First-principles data

| Compound | Space group | System | experiment | Method | Cell volume per atom [A^3/atom] |
|---|---|---|---|---|---|
| ordered In₀.₂₅Ga₀.₇₅As₀.₅P₀.₅ | Pm | SL with (m, n) = (2, 2) | - | GFN1-xTB (tight binding) | 23.6 |
| AuPt | P6̄m2 | - | - | PBEsol | 16.0 |
| wurtzite GaN | P6₃mc | - | volume = 11.52 Å³/atom (diffraction) | PET-OMat-S (machine-learned potential) | 11.8 |
| ordered Zn₀.₅Cd₀.₅Se₀.₅Te₀.₅ | P4̄m2 | SL with (m, n) = (2, 2) | - | PET-OMat-S (machine-learned potential) | 29.7 |